Q: What does PET-OMat-S (machine-learned potential) give for Cd2Zn8Te5SSe4 [Pm]?
A: The shear modulus (Hill average) is 20.03 GPa, the Young's modulus (Hill average) is 52.46 GPa, the highest zone-centre vibration of the computed cell is 278.8 cm⁻¹, the energy of mixing from CdZn4S3Se2 and CdZn4Te3Se2 in the Cm structure is -1.897 meV/atom, the Poisson's ratio (Hill average) is 0.310 and the longitudinal speed of sound in a polycrystal is 3.720 km/s.

Q: What does PET-OMat-S (machine-learned potential) give for TaSiC2 [P3m1]?
A: The shear modulus (Hill average) is 81.00 GPa, the Young's modulus (Hill average) is 212.6 GPa, the elastic constant C11 is 336.1 GPa, the elastic constant C12 is 108.3 GPa, the elastic constant C13 is 103.8 GPa and the elastic constant C33 is 401.2 GPa.

Task: estimate the PET-OMat-S (machine-learned potential) result for Pb4SnSe4Te [R3m].
Answer: shear modulus (Hill average) 20.36 GPa, Young's modulus (Hill average) 51.95 GPa, elastic constant C11 67.92 GPa, elastic constant C12 22.21 GPa, elastic constant C13 29.38 GPa and elastic constant C33 51.11 GPa

Task: estimate the DFT-PBEsol result for Al2S3 [R-3c].
Answer: shear modulus (Hill average) 56.23 GPa, Young's modulus (Hill average) 142.7 GPa, elastic constant C11 183.4 GPa, elastic constant C12 70.47 GPa, elastic constant C13 58.05 GPa and elastic constant C33 185.2 GPa

Task: estimate the PET-OMAD-S (machine-learned potential) result for hafnium titanium nitride (HfTi2N3) [I4/mmm].
Answer: shear modulus (Hill average) 153.8 GPa, Young's modulus (Hill average) 382.6 GPa, elastic constant C11 462.0 GPa, elastic constant C12 204.8 GPa, elastic constant C13 96.69 GPa and elastic constant C33 520.4 GPa

Task: estimate the PET-OMat-S (machine-learned potential) result for SnSi3Ge4 [P-43m].
Answer: shear modulus (Hill average) 43.74 GPa, Young's modulus (Hill average) 106.6 GPa and energy of mixing from SiGe and SnGe in the F-43m structure 39.66 meV/atom

Q: What does PET-MAD-S 1.6 (machine-learned potential) give for W2MoSi5Ge [C2]?
A: The shear modulus (Hill average) is 148.9 GPa, the Young's modulus (Hill average) is 355.6 GPa, the highest zone-centre vibration of the computed cell is 411.5 cm⁻¹ and the energy of mixing from W2MoSi6 and W2MoGe6 in the C222 structure is 13.06 meV/atom.

Q: What does PET-MAD-S 1.6 (machine-learned potential) give for MgPbSeTe [R3m]?
A: The shear modulus (Hill average) is 23.88 GPa, the Young's modulus (Hill average) is 61.15 GPa, the elastic constant C11 is 77.78 GPa, the elastic constant C12 is 31.91 GPa, the elastic constant C13 is 31.30 GPa and the elastic constant C33 is 73.40 GPa.

Task: estimate the PET-MAD-S 1.6 (machine-learned potential) result for Si3Ge5 [P-43m].
Answer: shear modulus (Hill average) 44.96 GPa, Young's modulus (Hill average) 112.5 GPa, energy of mixing from Ge and Si in the Fd-3m structure 6.090 meV/atom, Poisson's ratio (Hill average) 0.251, Vickers hardness (empirical estimate) 6.789 GPa and longitudinal speed of sound in a polycrystal 5.628 km/s

Task: estimate the DFT (LDA) result for zinc-blende hafnium(IV) carbide.
Answer: shear modulus (Hill average) 22.53 GPa, Young's modulus (Hill average) 64.84 GPa, elastic constant C11 183.3 GPa, elastic constant C12 173.9 GPa and elastic constant C44 54.61 GPa
Experiment gives HfC (Fm-3m) a shear modulus of 186 GPa (average shear modulus) and a Young's modulus of 410 GPa (reference value at or below room temperature).

Task: estimate the SevenNet-l3i5 (machine-learned potential) result for Ni2InBi [Pmn21].
Answer: shear modulus (Hill average) 24.61 GPa, Young's modulus (Hill average) 68.15 GPa, Poisson's ratio (Hill average) 0.385, longitudinal speed of sound in a polycrystal 3.563 km/s, transverse speed of sound in a polycrystal 1.544 km/s and elastic Debye temperature 199.1 K

Q: What does DFT-PBEsol give for LiAlO2 (lithium aluminium oxide) [P4/mmm]?
A: The shear modulus (Hill average) is 163.3 GPa, the Young's modulus (Hill average) is 384.6 GPa, the elastic constant C11 is 399.5 GPa, the elastic constant C12 is 33.58 GPa, the elastic constant C13 is 87.98 GPa and the elastic constant C33 is 628.5 GPa.

Task: estimate the GFN1-xTB (tight binding) result for Sn2PbGeSi8 [Cm].
Answer: shear modulus (Hill average) 27.76 GPa, Young's modulus (Hill average) 73.48 GPa and highest zone-centre vibration of the computed cell 459.3 cm⁻¹

Q: What does SevenNet-l3i5 (machine-learned potential) give for In2Ga4As5P [Cm]?
A: The shear modulus (Hill average) is 29.71 GPa, the Young's modulus (Hill average) is 75.83 GPa, the highest zone-centre vibration of the computed cell is 326.7 cm⁻¹, the energy of mixing from InGa2P3 and InGa2As3 in the Cm structure is -1.535 meV/atom, the Poisson's ratio (Hill average) is 0.276 and the Vickers hardness (empirical estimate) is 4.486 GPa.

Q: What does MACE-MPA-0 (machine-learned potential) give for CrZrN2 [P4/mmm]?
A: The shear modulus (Hill average) is 100.8 GPa, the Young's modulus (Hill average) is 261.9 GPa, the elastic constant C11 is 372.1 GPa, the elastic constant C12 is 170.7 GPa, the elastic constant C13 is 115.1 GPa and the elastic constant C33 is 413.4 GPa.

Q: What does DFT-PBEsol give for zinc-blende GaN [F-43m]?
A: The shear modulus (Hill average) is 106.4 GPa, the Young's modulus (Hill average) is 268.5 GPa, the elastic constant C11 is 270.1 GPa, the elastic constant C12 is 146.8 GPa and the elastic constant C44 is 153.3 GPa.
Experimentally, it has a C11 of 285 GPa (4.7 K, picosecond acoustics). Experimentally, GaN (F-43m) has a Young's modulus of 293 GPa (film, Berkovich nanoindentation), a C12 of 149 GPa (film, 515 nm, 295 K, surface Brillouin scattering) and a C44 of 157.7 GPa (film, 515 nm, 295 K, surface Brillouin scattering). Experimentally, GaN (hexagonal, P63mc) has a shear modulus of 121 GPa (Voigt average of measured single-crystal stiffnesses).